Computed values

SnZrO4 (space group Pnc2) was studied in DFT-LDA (remark: doubtful: it includes the strain energy of another functional's geometry), where its formation energy equals -2.87 eV per atom.
Within WC, CoPd5Ge3 (space group Amm2) is found to have a density of states within about 0.2 eV of the Fermi level of 0.495 states/eV per atom.
A sheet of bismuth(III) chloride (at the lattice parameters of YCl3) was studied in WC, where its electron affinity equals 4.22 eV.
Within DFT (PBEsol), Ba3Ti2PbO9 (space group Amm2) is found to have a computed band gap of 1.19 eV.
Within DFT (PBEsol), Sb2TeSe (space group R-3m) is found to have a volume of 27.3 Å³ per atom.
Within DFT (PBEsol), BaSrHf2O6 (space group P4/mmm) (-1% uniaxial strain along [001]) (remark: doubtful) is found to have a hole mass (harmonic mean over directions) of 1.212 m_e.
diantimony tritelluride (space group C2/c) was studied in PBE+D3(BJ), where its volume equals 29.8 Å³ per atom. When Sb2Te3 (R-3m) is measured, the volume is 31.24 Å³/atom (diffraction).
Al5Ga3N8 (space group Cm) ((001)-plane biaxial strain: -1.5%, cell clamped out of plane) was studied in DFT (PBEsol), where its hole mass (harmonic mean over directions) equals 0.649 m_e, its energy relative to the unstrained cell equals 7.544 meV/atom and its mean in-plane stress, positive in tension equals -7.487 GPa.
Ag2Pt (space group Fm-3m) was studied in PW91, where its volume equals 20.6 Å³ per atom.
Within SevenNet-0 (machine-learned potential), monoclinic tungstia (space group P21/c) (ε_[001] = +1.6%, uniaxial) (remark: doubtful) is found to have an energy relative to the unstrained cell of 1.163 meV/atom and a uniaxial stress, positive in tension of 1.883 GPa.
cadmium(II) selenide (space group Fm-3m) was studied in DFT (PBE), where its volume equals 23.7 Å³ per atom. In the lab, CdSe (P63mc) shows a volume of 28.05 Å³/atom (diffraction).
Within PET-OMAD-S (machine-learned potential), TiHf3S8 (space group I-42m) is found to have a formation energy of -1.31 eV per atom.
Within PET-OMAD-S (machine-learned potential), GeSiN2O (space group Cc) ((100)-plane biaxial strain: +1.5%, cell clamped out of plane) is found to have an energy relative to the unstrained cell of 5.034 meV/atom and a mean in-plane stress, positive in tension of 3.959 GPa.
V2GaAlSe8 (space group C2) (+1.5% (001) biaxial strain) was studied in DFT (PBE), where its computed smallest direct gap equals 0.165 eV.
CaMnO3 (space group Pm-3m) (at 5 GPa) was studied in PET-OMat-S (machine-learned potential), where its volume equals 10.6 Å³ per atom.
Within DFT (r2SCAN), TaSi5C6 (space group P3m1) is found to have a density of states within about 0.4 eV of the Fermi level of 0.155 states/eV per atom.
VNbTi2O8 (space group C2/m) (at 1.5 gigapascals) was studied in DFT (PBE), where its density of states within about 0.4 eV of the Fermi level equals 0.360 states/eV per atom, its spin polarisation near the Fermi level equals 74.81 % and its largest spin moment on one atom equals 1.544 μB.
Within GW (G0W0 from PBE), PbHfO4 (space group Cmmm) is found to have a computed band gap of 1.73 eV.
SnSi4Ge5 (space group I-4) (-0.8% uniaxial strain along [001]) was studied in DFT-LDA, where its hole mass (harmonic mean over directions) equals 0.172 m_e, its energy relative to the unstrained cell equals 0.461 meV/atom and its uniaxial stress, positive in tension equals -0.855 GPa.
ScGdSb4 (space group Amm2) was studied in PET-OMat-S (machine-learned potential), where its formation energy equals -0.61 eV per atom.
A sheet of aluminium nitride (uniaxial strain of +1.6% parallel to the shortest primitive vector, no Poisson relaxation) was studied in PBE0@PBE, where its electron affinity equals 1.87 eV.
Within DFT-LDA, NbVC2 (space group P-6m2) (remark: doubtful) is found to have a formation energy of -0.13 eV per atom.
muriate of potash (space group P63/mmc) was studied in GW (G0W0 from PBE), where its computed band gap equals 7.81 eV. Experimentally, KCl (phase not stated) has a band gap of 8.5 eV (77 K).
SiGe5 (space group I-4m2) (at 3 GPa) was studied in DFT-LDA, where its lowest optical phonon at the zone centre (negative if imaginary) equals 74.97 cm⁻¹.